First-principles data

Formula; Space group; System; Functional; Remark; Result; experiment
ordered W₁.₅Mo₀.₅Si; Fmm2, orthorhombic; -; PET-MAD-S 1.6 (machine-learned potential); -; volume per atom 14.4 Å³/atom; -
ZrVSnS₆; P3m1, trigonal; -; r2SCAN+rVV10; -; net magnetic moment μ 0.11 μB per atom; -
Y5Nb2O12; C2/m; -; r²SCAN; -; E_f -3.65 eV atom⁻¹; -
LiRuSi₂O₆; R3, rhombohedral; -; SOGGA; -; volume per atom 8.4 Å³/atom; -
K3NaAg2SbBi; Pm; Pm order with 52% unlike pairs; MS-B86bl; doubtful: it includes the strain energy of another functional's geometry; total energy minus that of the Pm configuration in which 48% of pairs are unlike 2.736 meV per atom; -
CSe₂; P4₂/mnm, tetragonal; p = 0.5 GPa, P41212 before relaxation; G0W0+BSE; -; binding energy of the lowest zero-momentum exciton 1.590 eV; -
Sn₂NbSe₂Te₄; P3m1, trigonal; -; r2SCAN+rVV10; -; density of states within about 0.2 eV of the Fermi energy 0.441 states/eV per atom; -
Cd₃Sn₃Se₅Te; C2/m, monoclinic; -; PBEsol; -; volume per atom 25.0 Å³/atom; -
TiRuNi₃Al₃; Amm2, orthorhombic; -; MACE-MPA-0 (machine-learned potential); -; E_f -0.63 eV atom⁻¹; -
ZrNb₃Mo₃Al; R3, rhombohedral; -; r²SCAN; -; volume per atom 17.2 Å³/atom; -
wadsleyite (Mg₂SiO₄); -; under biaxial strain of +3.6% in the (001) plane; rigid-ion Morse (force field); -; volume per atom 10.3 Å³/atom; unstrained Mg2SiO4 (Imma): volume = 9.61 Å³/atom (diffraction)
YInMn₂O₇; Imma, orthorhombic; -; r2SCAN+rVV10; -; volume per atom 10.7 Å³/atom; -
SrMgSCl2; P2/m; -; r2SCAN+rVV10; -; E_f -2.31 eV atom⁻¹; -
Y₆WS₁₂; R3̄, rhombohedral; -; PBEsol; -; electron band mass 0.69 m_0; -
pyrite-type SiN₂; -; under uniaxial strain of +2.4% in the [001] direction, other dimensions fixed; LDA; doubtful; electron band mass 0.65 m_0; -
CaRu₂S₅O; Cm, monoclinic; -; PBEsol+DMFT; -; "maximum PM-phase persistent d-shell moment 0.197 μB; largest instantaneous d-shell magnetic moment 1.443 μB; mass enhancement m*/m 1.244"; -
Li₈WSe₃O₁₆; P2, monoclinic; -; r²SCAN; doubtful; directionally averaged hole effective mass (harmonic mean) 4.126 m_0; -
Mg2Fe3Ga; R-3m; -; MS-PBEl; -; volume per atom 14.8 Å³/atom; -
ordered AlAs₀.₇₅Sb₀.₂₅; R3m, rhombohedral; under uniaxial strain of +2% in the [0001] direction, other dimensions fixed; r²SCAN; -; calculated direct gap E_g,dir 1.056 eV; -
Ta₅Fe; P4/mmm, tetragonal; -; EAM (force field); -; "elastic modulus C44 77.01 GPa; Poisson's ratio (Hill) 0.345; aggregate compressional wave velocity V_P 3.977 km s⁻¹; polycrystalline shear wave velocity 1.933 km s⁻¹; θ_D from the mean sound velocity 253.2 K"; -
Sc₂CuAgTe₄; Ima2, orthorhombic; -; r²SCAN; -; electron band mass 0.53 m_0; -
RuCoCu₂Al₆; P3m1, trigonal; -; r²SCAN; -; "density of states within about 0.2 eV of the Fermi energy 0.329 states/eV per atom; modulus of rigidity (Hill average) 83.12 GPa; Hill Young's modulus E_H 207.0 GPa; elastic modulus C11 238.2 GPa; elastic modulus C12 86.71 GPa; elastic modulus C13 69.30 GPa"; -
ScTaO4; P21; +3% shear strain between [100] and [010]; HSE06; -; calculated E_gap 4.67 eV; -
C₆H₄N₂O; P2₁/c, monoclinic; 2 GPa; HSE06+D3; -; calculated direct gap E_g,dir 3.477 eV; -
CBr4; I-42m; -; HSE06+D3; -; electron band mass 1.43 m_0; -
SnTe2; P63mc; -3% uniaxial strain along [0001]; r2SCAN+D3(BJ); -; volume per atom 31.2 Å³/atom; -
Ne; Fm3̄m, cubic; -; HSE06+D3; doubtful: two programs disagree under rVV10; "volumetric mass density 1.857 g/cm3; ⟨d_NN⟩ 2.944 angstrom; length of lattice vector a 4.163 angstrom; mean bond length between the Ne site and its 12 nearest neighbours 2.944 angstrom"; Ne (solid, Fm-3m): density = 1.446 g/cm³ (20 K)
Ba4SbTe2F; I4/mmm; -; r²SCAN; -; "volumetric mass density 4.798 g/cm3; ⟨d_NN⟩ 3.386 angstrom; length of lattice vector a 6.922 angstrom; c lattice constant 13.66 angstrom; mean bond length between the F site and its 6 nearest neighbours 3.415 angstrom"; -
Ti₃S₃Se₂Te; P3m1, trigonal; -; rev-vdW-DF2; -; volume per atom 21.2 Å³/atom; -
La₂Fe₁₇; R3̄m, rhombohedral; under biaxial strain of +1% in the (0001) plane; HSE06; -; calculated E_gap 0.00 eV; -
CaFeAgSi₂; I4̄m2, tetragonal; -; r²SCAN; "not the ground state; doubtful"; E_f -0.25 eV atom⁻¹; -
ZrTi₅Sn₂O; Cm, monoclinic; -; SOGGA; -; density of states within about 0.2 eV of the Fermi energy 0.964 states/eV per atom; -